DFT results

| compound | symmetry | system | method | remark | result | expt. |
|---|---|---|---|---|---|---|
| cubic Au3TaSe4 | P-43m | - | DFT-r2SCAN | doubtful: two programs disagree under PBEsol | coefficient of linear expansion at room temperature averaged over the three principal axes 11.60 ppm/°C; heat-capacity-weighted average of the mode Grüneisen parameters at room temperature 0.803 | - |
| rhombohedral ordered IrBiTe0.25Se0.75 | R3 | - | HISS | - | C13 83.16 GPa; C33 233.0 GPa; C44 96.64 GPa; ν_VRH 0.237; polycrystalline longitudinal sound velocity 4.465 km/s; polycrystalline transverse sound velocity 2.622 km/s | - |
| tetragonal ordered CdSe0.25Te0.75 | I-42m | - | DFT-HSE06 | - | average volume per atom 33.7 Å3/atom | - |
| tetragonal ZrHfRu | I4mm | - | r²SCAN+SOC | - | enthalpy of formation -0.48 eV atom⁻¹ | - |
| tetragonal ordered PbS0.25Se0.5Te0.25 | P4/mmm | - | SevenNet-l3i5 (machine-learned potential) | - | enthalpy of formation -0.50 eV atom⁻¹ | - |
| monoclinic ordered YScSe1.5S0.5 | Pm | -3% (001) biaxial strain | DFT-PBEsol | - | lowest q = 0 optical phonon frequency ν_opt (minus sign if imaginary) 99.17 cm-1 | - |
| monoclinic Ba6Se3TeS2 | C2/m | under biaxial strain of -3% in the (001) plane, other dimensions fixed | DFT-PBEsol | - | static dielectric constant 13.9 | - |
| La2MnZnN | P4/mmm | - | PBEsol+SOC | - | calculated bandgap energy 0.00 eV | - |
| orthorhombic NbMoPt4 | Pmmm | - | DFT-PBEsol | - | electronic DOS in a window of about ±0.2 eV centered on the Fermi energy 0.583 states/eV per atom; shear modulus (VRH average) 140.7 GPa; isotropic Young's modulus in the Voigt–Reuss–Hill (VRH) scheme 363.2 GPa; ν_VRH 0.291; polycrystalline longitudinal sound velocity 5.199 km/s; polycrystalline transverse sound velocity 2.824 km/s | - |
| Y2IrSi | Amm2 | +2% uniaxial strain along [001] | DFT-r2SCAN | - | electronic DOS in a window of about ±0.2 eV centered on the Fermi energy 0.628 states/eV per atom; mean Fermi velocity ⟨v_F⟩ 3.285 10⁵ m/s; energy difference ΔE with respect to the unstrained lattice 1.746 meV per atom; uniaxial stress σ (positive in tension) 1.321 GPa | - |
| trigonal GaB2P3 | P3m1 | - | WC | - | lowest q = 0 optical phonon frequency ν_opt (minus sign if imaginary) 99.13 cm-1 | - |
| orthorhombic BaSrMgAs2 | Cmc2_1 | - | PET-OMAD-S (machine-learned potential) | - | enthalpy of formation -1.08 eV atom⁻¹ | - |
| Na2ScF5 | Immm | at 6 GPa | DFT-PBEsol | - | average volume per atom 12.9 Å3/atom | - |
| tetragonal lithium peroxide | P4_2/mnm | - | RS-DDH | - | calculated bandgap energy 7.63 eV | LiO (P63/mmc): optical gap = 3.0 eV (powder, 295 K, UV/Vis diffuse reflectance) |
| hexagonal tungsten disilicide | P6_222 | - | DFT-r2SCAN | - | lowest q = 0 optical phonon frequency ν_opt (minus sign if imaginary) 161.5 cm-1 | - |
| rhombohedral ordered Cd0.2Hg0.4Zn0.4Te | R3m | - | Stillinger-Weber (force field) | without LO-TO splitting | highest-frequency Γ mode without LO–TO splitting 267 cm-1 | - |
| monoclinic Cu3YAl2O6 | C2/m | - | DFT (LDA) | - | calculated bandgap energy 2.00 eV | - |
| monoclinic Al6SbAs5 | Cm | - | DFT-r2SCAN | doubtful: the gap is so narrow that the bands may be inverted | m_h* (harmonic average over directions) 0.212 m_e | - |
| triclinic Rb2SeSO5 | P1 | - | DFT-PBEsol | - | calculated lowest direct band-gap energy E_dir 3.755 eV | - |
| tetragonal ordered Cs0.25Rb0.75MgBi | I4mm | - | DFT-r2SCAN | - | m_h* (harmonic average over directions) 0.444 m_e; highest Gamma-point phonon wavenumber of the calculated cell 244.1 cm-1; energy of mixing ΔE_mix (reference states: CsMgBi and RbMgBi, both in space group P4/nmm) 2.525 meV per atom | - |
| SnTiO3 | P21/m | -2.4% biaxial strain in the (010) plane | rVV10 | - | average volume per atom 14.4 Å3/atom | - |
| hexagonal K3BO3 | P6_3/m | - | DFT-r2SCAN | without LO-TO splitting | highest-frequency Γ mode without LO–TO splitting 1231 cm-1 | - |
| monoclinic Pb2ZnS3 | C2/m | - | DFT-PBEsol | - | Debye temperature from elastic wave velocities 198.6 K | - |
| cubic Mo3Ir | Pm-3n | - | DFT-HSE06 | - | average volume per atom 15.1 Å3/atom | - |